Calculated properties

WO3 in Pm-3m, +0.75% biaxial strain in the (110) plane / PBEsol (remark: doubtful) / softest optical mode frequency at q = 0 (negative if unstable) -334.1 cm^-1
AuO2 in P4_2/mnm / PBE+D3(BJ) / mass density 10.50 g/cc / average nearest-neighbour interatomic distance 2.029 Å / a-axis length 4.609 Å / cell length c 3.411 Å / shortest interatomic distance involving Au 2.029 Å
pyrite-type ZnSe2, -1% uniaxial strain along [110] / PET-OMat-S (machine-learned potential) / elastic strain energy 0.446 meV per atom / uniaxial stress (tension positive) -0.676 GPa
Sn3Ge8Si3 in Cm / GFN1-xTB (tight binding) / mean atomic volume 25.2 Å³ per atom
Ge-I / PBEsol / K_0 68 GPa [measured: bulk modulus = 77 GPa (experimental reference value)]
LaFe3Si2 in P6/mmm / PBE (remark: not the ground state) / mean atomic volume 14.9 Å³ per atom
Ti4Pt3CoSi8 in Pm / r²SCAN / DOS near E_F (about ±0.4 eV) 0.525 states/eV per atom
Li2PbTiO4 in I-4m2, at 6 GPa / GLLB-SC / hole effective mass m_h* harmonically averaged over directions 0.792 m_e
diamond cubic Sn / WC / G_H 21.90 GPa / modulus of elasticity (Hill average) 56.09 GPa / single-crystal elastic constant C11 63.15 GPa / single-crystal elastic constant C12 32.35 GPa / single-crystal elastic constant C44 27.73 GPa / Poisson's ratio (Voigt–Reuss–Hill average) 0.281 [measured: C11 = 69 GPa (inelastic neutron scattering), C12 = 29.3 GPa (gray tin, 300 K), C44 = 36 GPa (gray tin (α), single crystal); Sn (I41/amd): shear modulus = 20.8 GPa, Young's modulus = 44.3 GPa (298 K), Poisson's ratio = 0.34 (298 K)]
ordered PbS0.8Se0.2 in C2/m, +3% biaxial strain in the (001) plane, other dimensions held / LDA (remark: doubtful: the gap is so narrow that the bands may be crossed or inverted) / computed energy gap 0.10 eV
ordered HfSi1.5Ge2.5 in I-4m2 / PBEsol / density of states at the Fermi energy 0.300 states/eV per atom
Pt in Fm-3m / PET-OMAD-S (machine-learned potential) / mean atomic volume 15.0 Å³ per atom [measured: volume = 15.08 Å³/atom (diffraction)]